When the (010) Mn3Al2B2 surface in Cmmm, #65 is calculated with r²SCAN, the surface energy σ is 1.80 J/m2.
We ran r2SCAN+U on ludwigite-type Cu2FeO2(BO3) and found that its mean atomic volume is 9.8 Å³/atom.
When the (001) SrCaSi surface in Pnma, #62 is calculated with r²SCAN, the surface energy σ is 0.70 J/m2.
We ran r2SCAN+rVV10 on KLiS in P4/nmm, #129 and found that its shear modulus of elasticity is 19 GPa and its Young's modulus E is 49 GPa.
We ran r2SCANh on CdZnTe2 in I-42d, #122 and found that its net magnetization is 0.00 μB/atom.
When NaSi in C2/c is calculated with r2SCAN+rVV10, the compression modulus is 24 GPa. Experiment gives it a bulk modulus of 24 GPa (powder, Murnaghan equation of state).
When AgMgF3 in R-3c, #167 is calculated with r²SCAN, the D_calc is 5.27 g/cm^3, the decomposition energy (negative if stable) is -11 meV per atom and the cohesive energy per atom is 4.22 eV atom⁻¹.
We ran r²SCAN on V3Mn4Al in Pmmm (no spin) and found that its shear modulus of elasticity is 118 GPa and its Young's modulus E is 304 GPa.
When PuSb3 in C2/m, #12 is calculated with r²SCAN, the mean atomic volume is 27.2 Å³/atom.
When dolomite CaMg(CO3)2 in R-3, #148 is calculated with r2SCAN+rVV10, the compression modulus is 103 GPa. As measured, it has a bulk modulus of 94.9 GPa (dolomite, single crystal, 298 K, adiabatic).
We ran r²SCAN on Ti2CuSi4 in Cmcm and found that its D_calc is 4.65 g/cm^3, its decomposition energy (negative if stable) is -6 meV per atom, its cohesive energy per atom is 5.05 eV atom⁻¹ and its electronic density of states at the Fermi level N(E_F) is 0.31 per eV per atom.
When NbZn6 in Fm-3m is calculated with r²SCAN, the site magnetic moment (max.) is 0.69 Bohr magnetons, the saturation magnetization is 0.13 T, the magnitude of the spin polarisation of the Fermi-level density of states is 73 % and the energy of the lowest non-ferromagnetic order relative to the ferromagnetic state is 65.3 meV per magnetic atom.
When CdGaAlSe4 in I-4, #82 is calculated with AMSET (on r2SCAN's bands), the electron mobility in the cell is 200.7 cm2/V·s and the hole mobility μ_p in the solar cell is 21.9 cm2/V·s.
When the (100) BaLa2Se4 surface in I-42d, #122 (different surface termination) is calculated with r²SCAN (remark: perhaps lowered by a distortion), the surface energy σ is 0.63 J/m2.
When the (130) surface of C4N4S3 in P21/m is calculated with r2SCAN+rVV10, the surface energy σ is 0.18 J/m2.
We ran HSE06 on AuSiP in R3m, #160 and found that its computed E_g is 1.39 eV.
We ran r²SCAN on CuGaSnSe4 in I-4, #82 and found that its mean atomic volume is 25.1 Å³/atom.
We ran derived from the RPA on the volume (on r2SCAN's orbitals) on Al11O15N in Cm, #8 and found that its density (RPA) is 3.642 g/cm^3.
We ran r²SCAN on InAsS4 in I-4 and found that its enthalpy of formation is -0.31 eV atom⁻¹.
When the (110) L12 Cu3Au surface is calculated with r²SCAN, the workfunction is 4.60 eV.
When K3Sb in P63/mmc is calculated with HSE06, the computed E_g is 0.94 eV. Experiment gives it a band gap of 1.1 eV (α).
When Ca2FeAlO5 in Ima2, #46 is calculated with r2SCAN+U, the mean discharge potential against lithium with a lower cut-off of 1.5 V is 1.75 V, the specific capacity for lithium down to 1.5 V is 331 mAh/g, the volume change on Li uptake down to 1.5 V is 19 % and the fraction of the capacity that full reduction of Fe could account for is 100 %.
We ran HSE06 on Ag3Zr2F14 in C2/m, #12 and found that its computed minimum direct energy gap is 2.85 eV.
We ran HSE06 on La2MnH6 in Fm-3m, #225 and found that its computed E_g is 0.00 eV.
When B2 TiZn in Pm-3m, #221 is calculated with r²SCAN, the enthalpy of formation is -0.23 eV atom⁻¹.
When BaAg3F6 in Cmmm, #65 is calculated with r²SCAN (remark: the magnetic order is undecided), the site magnetic moment (max.) is 0.47 Bohr magnetons, the saturation magnetization is 0.06 T and the energy of the lowest non-ferromagnetic order relative to the ferromagnetic state is 1 meV per magnetic atom.
We ran a thermal average over PBEsol's bands (fitted to HSE06's, with spin-orbit coupling) on Cd3AsI3 in Pm, #6 (carriers: electrons) and found that its electron conductivity effective mass (HSE06) is 0.182 m0.
We ran HSE06 on SrZrN2 in R-3m, #166 and found that its computed minimum direct energy gap is 1.73 eV.
We ran derived from diffusion Monte Carlo on cohesion (with LDA's fixed nodes) and from the RPA on formation and cohesion (on r2SCAN's orbitals) on cubic perovskite SrSiO3 and found that its RPA underbinding in the cohesive energy is 0.24 eV atom⁻¹.
We ran r²SCAN on PbVO3 in P4mm, #99 and found that its shear modulus of elasticity is 45 GPa and its Young's modulus E is 109 GPa.
When BaCdPF in P4/nmm is calculated with r2SCAN+rVV10, the D_calc is 5.64 g/cm^3, the decomposition energy (negative if stable) is -18 meV per atom and the cohesive energy per atom is 4.07 eV atom⁻¹.
When LiCd2InTe4 in I-42m, #121 is calculated with r2SCAN+rVV10, the D_calc is 5.30 g/cm^3, the decomposition energy (negative if stable) is -1 meV per atom and the cohesive energy per atom is 2.75 eV atom⁻¹.